Crystal & Symmetry & measured & Theory & Magnetization M [μB/atom] \\
\hline
VCdO$_3$ & Cmcm & VCdO3 (Pnma): net moment = 0.2 μB/atom (roughly, at 2 K, by SQUID magnetometry, on a polycrystal) & PBE0 & 0.20 \\